Computed values

At the DFT (PBEsol) level, trigonal Bi4Mg5Ca (P-3m1) shows a modulus of rigidity (Hill average) of 18.48 GPa, a Young's modulus E in the Hill approximation of 47.91 GPa, an elastic tensor component C11 of 66.62 GPa, an elastic tensor component C12 of 32.09 GPa, an elastic tensor component C13 of 22.14 GPa and an elastic tensor component C33 of 66.74 GPa. According to DFT (PBEsol), B2 CsI has a modulus of rigidity (Hill average) of 7.94 GPa, a Young's modulus E in the Hill approximation of 19.75 GPa, an elastic tensor component C11 of 24.97 GPa, an elastic tensor component C12 of 6.78 GPa and an elastic tensor component C44 of 7.25 GPa. When it is measured, the shear modulus is 7.3 GPa (CsCl type), the Young's modulus is 18 GPa (cubic, polycrystal, 293 K), the C11 is 24.5 GPa (CsCl structure, single crystal, 298 K, adiabatic, ultrasonic), the C12 is 6.7 GPa (single crystal, 298 K, adiabatic) and the C44 is 6.28 GPa (single crystal, 300 K). According to DFT (PBEsol), trigonal TiBaP2O8 (P-3m1) has a modulus of rigidity (Hill average) of 41.36 GPa, a Young's modulus E in the Hill approximation of 105.4 GPa, an elastic tensor component C11 of 182.0 GPa, an elastic tensor component C12 of 105.0 GPa and an elastic tensor component C13 of 32.29 GPa. According to PET-OMAD-S (machine-learned potential), orthorhombic Cd2Mg2SeS3 (Imm2) has a modulus of rigidity (Hill average) of 40.23 GPa, a Young's modulus E in the Hill approximation of 102.2 GPa, a largest normal-mode wavenumber at the simulation cell's Brillouin-zone center of 280.6 cm⁻¹, a formation energy referenced to the I41/amd phases of MgCdS2 and MgCdSe2 of 10.87 meV atom⁻¹, an isotropic Poisson ratio (VRH) of 0.270 and a longitudinal wave velocity of the polycrystalline aggregate of 5.152 km/s.